Simulation summary

DFT (PBEsol) predicts that RbKOsO2F4 [Cm] (at 12 GPa) has a cell volume per atom of 12.6 Å3/atom.
PET-MAD-S 1.6 (machine-learned potential) predicts that triclinic Cd1 Cu2 Ge1 Se2 Te2 [P1] (P1 configuration, 50% heteroatomic pairs) has a cell volume per atom of 26.1 Å3/atom.
DFT (PBEsol) predicts that orthorhombic Mn3 Mo1 [Cmcm] has a N(E) within ~0.2 eV of E_F of 1.184 states/eV per atom, a spin polarization P close to the Fermi level of 63.54 % and a maximum local spin moment of 2.358 μB.
DFT (LDA) predicts that rhombohedral F6 Ga1 Ti1 [R-3] (remark: doubtful: it includes the strain energy of another functional's geometry) has a ΔE_f of -3.13 eV per atom.
DFT (PBEsol) gives hexagonal C1 Cd1 F1 Na1 O3 [P-6m2] a m_e* of 0.43 m₀.
DFT (LDA) predicts that rhombohedral Ag2 Cl6 Na1 Y1 [R3] (remark: doubtful: it includes the strain energy of another functional's geometry) has a ΔE_f of -1.67 eV per atom.
DFT (PBEsol) predicts that RuCo2PdNi4 [P-4m2] has a net spin moment of 0.62 μB/atom.
hybrid DFT (HSE06) gives trigonal Cs2 I6 Na1 V1 [P-3m1] (+3% shear, axes [1-100] and [0001]) a maximum local spin moment of 1.996 μB.
DFT (PBEsol) predicts that monoclinic Fe3 Mo5 Ni2 [Cm] (under 10 GPa) has a net spin moment of 0.08 μB/atom.
WC predicts that triclinic Co2 Fe1 Ni1 Pd1 [P-1] (P-1 configuration, 60% heteroatomic pairs) has a net spin moment of 1.41 μB/atom.
DFT (r2SCAN) gives monoclinic C6 Hf1 Mo2 Nb4 Zr1 [Pm] a cell volume per atom of 12.5 Å3/atom.
Experimentally, unstrained Sn1 Ti2 (P63/mmc) has a volume of 17.81 Å³/atom (diffraction). DFT (r2SCAN) gives hexagonal Sn1 Ti2 [P63/mmc] (biaxially strained by -2.4% in the (10-10) plane) a cell volume per atom of 17.6 Å3/atom.
DFT (PBEsol) gives monoclinic In1 O3 Sc1 [P2/m] an avg. NN distance at the Sc site (4 neighbors) of 1.983 Å.
PET-OMAD-S (machine-learned potential) predicts that rhombohedral Al1 In6 Sb7 [R3m] has a bulk elastic modulus of 44 GPa.
hybrid DFT (HSE06) predicts that Ti4Al3 [P6/mmm] has an elastic constant C33 of 226.9 GPa, an elastic constant C44 of 102.9 GPa, a polycrystalline Poisson's ratio ν (Hill average) of 0.169, a polycrystalline longitudinal sound velocity of 8.123 km s⁻¹, a v_t (polycrystal) of 5.125 km s⁻¹ and an elastic Debye temperature θ_D of 665.3 K.
OFR2 predicts that tetragonal Br4 Cs1 H2 K1 [I422] has a cell volume per atom of 30.2 Å3/atom.
r2SCAN+rVV10 gives monoclinic C10H8N2S2 [P21/c] (under 4.5 GPa) a computed E_g (direct) of 2.584 eV.
MACE-MPA-0 (machine-learned potential) gives rhombohedral Al7 As2 Sb5 [R3m] (under 4.5 GPa) a cell volume per atom of 26.2 Å3/atom.
SCAN+rVV10 predicts that tetragonal Al2 Fe1 Ir2 Mn1 Ti2 [P-4m2] has a net spin moment of 0.12 μB/atom.
evGW0@r2SCAN predicts that CsAgS3 [C2/c] (+2% biaxial strain in the (001) plane) has a computed bandgap of 3.35 eV.
PBEsol+DMFT predicts that monoclinic Co3 Fe1 Si2 [C2/m] (under 2.5 GPa) has a long-time d-shell moment in the paramagnet (maximum over sites) of 2.161 μB and a largest unscreened (instantaneous) d-shell local moment of 2.465 μB.
PET-OMAD-S (machine-learned potential) predicts that orthorhombic Pb1 Se3 Zr1 [Pnma] has a cell volume per atom of 26.3 Å3/atom.
DFT (PBEsol) gives MgCdZn2S4 [I-4m2] a computed bandgap of 0.00 eV.
DFT (r2SCAN) gives CoAg5Al [I4mm] a net spin moment of 0.27 μB/atom.
hybrid DFT (HSE06) predicts that monoclinic ordered Sr0.5Ca0.5N2 [C2] has a cell volume per atom of 14.2 Å3/atom.
DFT (PBEsol) gives monoclinic Ga1 Mg1 N3 Si1 [Cc] a computed bandgap of 3.46 eV.
Experiment gives unstrained C18H12N4 (P-1) a volume of 11.19 Å³/atom (295 K, diffraction). HSE06+D3 gives triclinic C18H12N4 [P-1] (biaxially strained by -1.5% in the (001) plane) a cell volume per atom of 10.7 Å3/atom.
rev-vdW-DF2 gives tetragonal Au1 Ca1 Ga1 Zn2 [I4mm] (keeping the SrAuZn2Ga lattice) a N(E) within ~0.2 eV of E_F of 0.477 states/eV per atom.
DFT (PBEsol) gives orthorhombic N2 Zn3 [Fmmm] (uniaxial strain ∥ [001]: -1.2%) (remark: doubtful: it relaxed to a cell whose proportions differ from the given one's by over 8%) a cell volume per atom of 11.5 Å3/atom.
SevenNet-l3i5 (machine-learned potential) predicts that monoclinic Co2 Ga3 Mg2 [C2/m] has a bulk elastic modulus of 87 GPa.
HSE12s gives Sc4SnSb2Se [I-42m] (remark: doubtful) a m_e* of 1.17 m₀.
optB88-vdW gives orthorhombic Al2 Cu1 Ir1 [Cmme] (under 3 GPa) a cell volume per atom of 13.6 Å3/atom.